Calculated properties

| Compound | Symmetry | experiment | Functional | Volume [Å³/atom] |
|---|---|---|---|---|
| GaInMgO₄ | No. 74 | - | r²SCAN | 11 |
| BiKF₆ | No. 132 | BiKF6 (P-4c2): volume 17.33 Å³/atom (diffraction) | r²SCAN | 18 |
| ReSnF₆ | No. 225 | - | r²SCAN | 20 |
| HfCu₂Bi₂O₄S₂ | No. 139 | - | r²SCAN | 14 |
| Sb₄P₆Se₁₈ | No. 14 | - | r2SCAN+rVV10 | 27 |
| Ag₅NaBr₆ | No. 12 | - | r2SCAN+rVV10 | 24 |
| Mn3PtS8 | R-3m | - | r2SCAN+rVV10 | 19 |
| K2AuTaSe4 | Fddd | - | r2SCAN+rVV10 | 29 |
| BaBiF7 | P21/c | - | r²SCAN | 15 |
| Nb₁₀NaO₁₈ | No. 14 | - | r²SCAN | 12 |
| Bi₂In₂Cs₂O | No. 12 | - | r2SCAN+rVV10 | 34 |
| AlGaRh₂Mg₄ | No. 187 | - | r²SCAN | 17 |
| Cu₂Mg₃P₃O₁₂ | No. 15 | - | r²SCAN | 11 |
| FeMg₁₅ | No. 187 | - | r²SCAN | 22 |
| La₃Si₄ | No. 71 | - | r²SCAN | 24 |
| C18H34MgN4O14 | P-1 | - | r2SCAN+rVV10 | 9 |